First-principles data

compound & space group & theory & result & observed \\
\hline
Na$_{2}$PdF$_{4}$ & P2$_{1}$/c, No. 14 & r2SCAN+rVV10 & static dielectric constant 4 & - \\
BaAgCuGeSe4 & I-4, #82 & r²SCAN & magnetic moment 0.0 μB per atom & - \\
CsSb(BO$_{3}$)$_{2}$ & R$\bar{3}$c, No. 167 & r²SCAN & volume 14 Å³ per atom & - \\
Zn$_{5}$Sb$_{2}$Br$_{4}$ & C2, No. 5 & HSE & calculated band gap 2.0 eV & - \\
InGaS$_{3}$ & P3m1, No. 156 & r2SCAN+rVV10 & density 4.25 g/cm³; energy above competing phases 22 meV/atom; cohesive energy 3.76 eV/atom & - \\
La$_{7}$Al & P4/mmm, No. 123 & r²SCAN & formation energy -0.1 eV per atom & - \\
α-beryllium dihydride & Ibam, No. 72 & r²SCAN & volume 8 Å³ per atom & volume 8.09 Å³/atom (diffraction) \\
TiCr2 & Fd-3m & r2SCAN, from the Fermi surface & mean plasma frequency 4.27 eV & - \\
ThAsS & P4/nmm & r2SCAN+rVV10 & formation energy -1.8 eV per atom & - \\
Y5Ir2 & C2/c & r²SCAN & magnetic moment 0.0 μB per atom & - \\
TlInSiTe4 & I-4 & r²SCAN & volume 36 Å³ per atom & - \\
NaTlB$_{2}$S$_{6}$ & P1, No. 1 & r2SCAN+rVV10 & formation energy -0.6 eV per atom & - \\